InPb3S3I (space group P3m1) / mBJ / calculated Eg (mBJ): 0.87 eV
TiSrN2 (space group P4/nmm) / mBJ / calculated Eg (mBJ): 1.54 eV; vs expt.: band gap 1.63 eV (polycrystal, optical absorption edge)